DFT results

At the HSE06@PBE level, HfS2Se2Sn (space group P3m1, trigonal) (-1% isotropic strain within the (0001) plane) shows a calculated energy band gap of 0.8 eV.

According to LDA, ordered Ta0.25Nb0.75S2 (space group P2/m, monoclinic) has an enthalpy of formation of -1.2 eV atom⁻¹.

According to MACE-MPA-0 (machine-learned potential), YSi2TaO8 (space group I-4) has a V/N of 10 Å³/atom.

According to CHGNet 0.3.0 (machine-learned potential), L10 FeNi (space group P4/mmm, tetragonal) has an elastic modulus C44 of 54.16 GPa, a ν_VRH of 0.376, a polycrystalline P-wave velocity of 4.118 km/s, a transverse acoustic velocity vT in polycrystalline form of 1.838 km/s and a Debye temperature (elastic) of 276.1 K. When FeNi (alloy, Fm-3m) is measured, the Debye temperature is 419 K (from elastic constants, from low-temperature single-crystal elastic constants).

According to PBE, ordered In0.5Ga0.5P0.5As0.5 (space group Pmm2, orthorhombic) (+1.2% uniaxial strain parallel to [010]) (remark: without LO-TO splitting) has a top zone-centre optical mode of 303 cm⁻¹.

According to PBE, ordered InTe0.5S0.5 (space group R-3m, rhombohedral) has a V/N of 27 Å³/atom.

At the HSE06@PBE level, a sheet of PtS2Se2Zr (ε = +4.5% along the shortest lattice translation, zero transverse strain) (remark: doubtful) shows a conduction band minimum below the vacuum level of 5.1 eV.

According to PBE, L10 AuCu (space group P4/mmm, tetragonal) has a bulk resistivity × MFP, basal plane of 8.359 10⁻¹⁶ Ω m², a ρλ figure of merit for c-axis transport of 9.127 10⁻¹⁶ Ω m², a ν_VRH of 0.383, a polycrystalline P-wave velocity of 3.616 km/s, a transverse acoustic velocity vT in polycrystalline form of 1.573 km/s and a Debye temperature (elastic) of 214.5 K.

At the PBEsol level, ordered Mg0.25Cd0.5Zn0.25O (space group P3m1, trigonal) (-1.2% isotropic strain within the (10-10) plane) (remark: doubtful: the gap is so narrow that the bands may be crossed or inverted) shows a calculated direct band gap of 0.069 eV.

According to r2SCAN, ordered Ga0.2Al0.8P0.2As0.8 (space group R3m, rhombohedral) (remark: without LO-TO splitting) has a top zone-centre optical mode of 441 cm⁻¹.

At the TPSS level, orthorhombic zinc silicon nitride (-0.5% isotropic strain within the (001) plane) shows a hole effective mass mh* harmonically averaged over directions of 1.197 m_e.

At the LDA (VWN) level, ZrTiGe2Si2 (space group C2) (+3% biaxial strain in the (001) plane) shows a density of electronic states g(E) within roughly 0.2 eV on either side of the Fermi level of 0.363 states/eV per atom.

According to LDA, CHfNTa (space group R3m, rhombohedral) has a density of electronic states g(E) within roughly 0.2 eV on either side of the Fermi level of 0.286 states/eV per atom and an avg. Fermi velocity vF of 7.920 10⁵ m/s.

At the rVV10 level, ordered Sn0.625Ge0.375O (space group Imm2, orthorhombic) (+0.75% isotropic strain within the (001) plane) shows a calculated energy band gap of 0.8 eV.

According to r2SCAN+D3(BJ)-ATM, Al4As3B4N4P (space group P-6m2, hexagonal) (+3% isotropic strain within the (0001) plane) has an E(ε) − E(0) of 45.54 meV atom⁻¹ and an avg. in-plane stress (+ = tension) of 14.53 GPa.

At the PBE level, LiNa5S6 (space group Amm2, orthorhombic) shows an enthalpy of formation of -0.8 eV atom⁻¹.

According to PBEsol, Fe5Ti3 (space group Im-3m, cubic) (-2% isotropic strain within the (001) plane) has a density of electronic states g(E) within roughly 0.2 eV on either side of the Fermi level of 0.663 states/eV per atom, a spin polarization near EF of 41.67 %, a largest atomic spin magnetic moment of 2.344 μ_B and an avg. in-plane stress (+ = tension) of -7.886 GPa.

According to LDA, Fe2NiPt (space group Pmmm, orthorhombic) (+2.4% uniaxial strain parallel to [010]) has a net magnetization of 1.6 μ_B/atom.

According to HSE06, As4Ru (space group P-1, triclinic) has a calculated direct band gap of 1.431 eV.

At the PBEsol level, CuInAsCl (space group I212121) shows a unit-cell edge length a of 5.843 Å, a unit cell dimension b of 6.097 Å, a unit-cell parameter c of 10.82 Å, a crystal density of 4.974 g/cm3, a ⟨dNN⟩ of 2.410 Å and a shortest Cu–neighbor distance in the first coordination shell of 2.326 Å.

According to HSE06@PBE, Bi2GeSb2Te7 (space group P3m1, trigonal) (remark: doubtful: the step to a band edge, which was taken from another method's bands, may not hold here) has a calculated direct band gap of 0.474 eV.

At the MACE-MPA-0 (machine-learned potential) level, ordered Sn0.5Si0.5O2 (space group P2, monoclinic) shows a frequency of the lowest Γ-point optical mode (negative values denote imaginary frequencies) of 59.04 cm⁻¹.

According to r2SCAN, TiMo4 (space group R-3m) (at 6 GPa) has a density of electronic states g(E) within roughly 0.2 eV on either side of the Fermi level of 0.786 states/eV per atom.

At the HSE06 level, LaYAl2O6 (space group R32) (-3% biaxial strain in the (10-10) plane) (remark: doubtful: the cells may differ in a second way, such as a distortion that only some of them made, so their differences needn't come from the stated change) shows a calculated direct band gap of 5.495 eV.

According to MACE-MPA-0 (machine-learned potential), nickel monoantimonide (space group Fm-3m, cubic) has an energy difference ΔE with respect to the P63/mmc phase of 286.5 meV atom⁻¹.

At the MACE-MPA-0 (machine-learned potential) level, Ni3Pd (space group Cmmm, orthorhombic) (-3.6% isotropic strain within the (100) plane) shows an E(ε) − E(0) of 36.68 meV atom⁻¹ and an avg. in-plane stress (+ = tension) of -13.47 GPa.

At the PET-OMat-S (machine-learned potential) level, Hg6SSe4Te (space group P3m1, trigonal) shows an enthalpy of formation of -0.2 eV atom⁻¹.

According to PBE, Sr2TiSnO6 (space group P4/mmm) has an enthalpy of formation of -2.6 eV atom⁻¹.

At the PBEsol level, AgAl2Cd4Ir (space group R3m, rhombohedral) (at 15 GPa) shows a crystal density of 10.62 g/cm3, a ⟨dNN⟩ of 2.689 Å, a shortest Ag–neighbor distance in the first coordination shell of 2.719 Å, a longest Ag–X distance (X = first-shell neighbor) of 2.783 Å and a ΔV/V0 of -18.63 %.

According to vdW-DF, AuAg (space group P63/mmc) (remark: doubtful: it includes the strain energy of another functional's geometry) has an enthalpy of formation of 0.3 eV atom⁻¹. In experiments on Ag0.5Au0.5 (alloy, Fm-3m), the formation enthalpy is -0.95 kcal/mol (solid solution).

According to PBEsol, Hf2ZrTiO8 (space group Pm) (-1.6% biaxial strain in the (001) plane) has a longest O–X distance (X = first-shell neighbor) of 2.425 Å and an out-of-plane strain normal to (001) of 1.400 %.

At the rigid-ion Morse (force field) level, ordered Ge0.25Si0.75O2 (space group P3, trigonal) (+1.6% [0001] uniaxial strain, lateral dimensions fixed) shows an E(ε) − E(0) of 2.901 meV atom⁻¹ and a longitudinal stress in uniaxial tension (+) or compression (−) of 3.251 GPa.